DFT results

According to DFT-r2SCAN, BaSr2WO6 (P2_1/c) has a C11 of 169 GPa, a C12 of 84.0 GPa, a C13 of 69.0 GPa, a C22 of 187 GPa, a C23 of 54.9 GPa and a C33 of 145 GPa.
At the r2SCAN+rVV10 shifted to the HSE06 gap level, CaLaAgSe2S (Cmcm) shows a calculated excess of the optical onset over the energy gap of 0.52 eV, an energy at which direct absorption first reaches 10 per micrometre of 3.24 eV, an α_direct at λ = 589 nm of 0.00 per μm and a limiting efficiency of a 0.5-micrometre-thick solar cell based on the direct absorption spectrum of 7.8 %.
According to r2SCAN + SOC, CsSnSb (P63mc) has a spin splitting of the valence band of 150 meV, a spin-splitting energy ΔE (CB) of 37 meV and a spin-splitting parameter α of the conduction band of 1.1 eV Å.
In the lab, Li5Ca7Sn11 (Cmcm) shows a volume of 27.36 Å³/atom (293 K, diffraction). According to DFT-r2SCAN, Li5Ca7Sn11 (Cmcm) has a volume per atom of 27 Å^3/atom.
According to DFT-r2SCAN, Fe5Co2 (P-1) has a C11 of 346 GPa, a C12 of 112 GPa, a C13 of 116 GPa, a C22 of 354 GPa, a C23 of 126 GPa and a C33 of 356 GPa.
According to r2SCAN shifted to the HSE06 gap, Ba4Re2O9(BO3) (Cm) has a refractive index in the long-wavelength limit of 2.08, a clamped-ion dielectric permittivity ε(∞) of 4.34, an index of refraction n for 589 nm light of 2.19, a double refraction at long wavelengths of 0.069, a Δn(589 nm) of 0.148 and an energy at which direct absorption first reaches 1 per micrometre of 1.71 eV.
At the r2SCAN+U level, Ba2MnGe2O7 (P-421m) shows a formation energy per atom of -2.5 eV atom⁻¹.
At the DFT-r2SCAN level, KLuSiS4 (P2_1) shows an energy offset between the first and second valence bands of 0.01 eV.